| crystal | space group | system | functional | remark | calculated least direct gap [eV] | measured |
|---|---|---|---|---|---|---|
| antifluorite dilithium selenide | - | - | HSE | - | 4.42 | - |
| PtS | P42/mmc | on the r2SCAN structure | G₀W₀@HSE06 | - | 1.89 | band gap = 0.64 eV (thermal gap) |
| natrotantite (Na2Ta4O11) | - | single point on the r2SCAN geometry | QSGW | - | 6.65 | smallest direct gap = 4.5 eV (powder, UV-vis diffuse reflectance) |
| orthorhombic caesium lead bromide | - | - | r2SCANh | - | 2.87 | - |
| orthorhombic Cs2CuNbSe4 | Fddd, #70 | after r2SCAN+rVV10 structural relaxation | HISS | - | 3.21 | - |
| NaAsS2 | P21/c | on the r2SCAN structure | LAK | - | 1.66 | band gap = 2.23 eV |
| kamiokite (Fe2Mo3O8) | - | geometry: r2SCAN+U | LC-ωPBE | - | 7.74 | band gap = 1.0 eV (polar hexagonal A2Mo3O8 (kamiokite type), single crystal, optical transmittance) |
| Ba2GdInSe5 | Cmc21 | on the r2SCAN+rVV10 structure | CAM-B3LYP | - | 4.56 | band gap = 2.24 eV (diffuse reflectance) |
| orthorhombic Ga2SnGeS6 | Fdd2, #43 | after r2SCAN+rVV10 structural relaxation | r2SCAN0 | - | 3.09 | - |
| columbite-type calcium metaniobate | - | single point on the r2SCAN geometry | QSGW | - | 6.93 | - |
| Ba6BiB3S12 | P21/c | - | r2SCAN+rVV10 | - | 2.86 | - |
| orthorhombic disilver chromate | Pnma, #62 | single point on the r2SCAN geometry | PBE0 | - | 3.30 | - |
| calcite-type gallium orthoborate | - | single point on the r2SCAN geometry | G₀W₀@HSE06 | - | 7.76 | - |
| cubic LiCu3TiS4 | P-43m, #215 | single point on the r2SCAN geometry | TASK | - | 2.27 | - |
| orthorhombic caesium triborate | P212121, #19 | - | PBE0 | - | 7.85 | optical gap = 7.42 eV (absorption edge) |
| triclinic Cs2In2(Te4O10)(TeO3)2 | P-1, #2 | single point on the r2SCAN geometry | HISS | - | 4.98 | - |
| perovskite dysprosium ferrite | - | - | HSEsol | 4f levels left out | 3.52 | DyFeO3 (Pnma): band gap = 2.1 eV (nanostructure) |
| CdI2-type titanium(II) chloride | - | - | r2SCAN0 | - | 4.23 | - |
| chalcopyrite CuGaS2 | I-42d | on the r2SCAN structure | B3LYP | - | 2.41 | band gap = 2.54 eV (chalcopyrite, single crystal, 10 K, A-exciton series limit, E parallel c, exciton reflectivity spectra) |
| antifluorite dilithium oxide | - | single point on the r2SCAN geometry | G₀W₀@PBE | - | 8.32 | - |
| rhombohedral cesium tribromogermanate | - | - | RPBE | it relaxed far from the starting structure | 2.75 | - |
| orthorhombic calcium tantalum oxynitride | Pmc21, #26 | - | HSE06, corrected for spin-orbit coupling | - | 2.78 | CaTaO2N (orthorhombic perovskite, Pnma): band gap = 2.4 eV (powder, diffuse reflectance) |
| matlockite-type lead bromide fluoride | - | - | rev-vdW-DF2 | - | 2.53 | - |
| monoclinic CsSbSe2 | P21/c, #14 | - | rev-vdW-DF2 | - | 1.37 | - |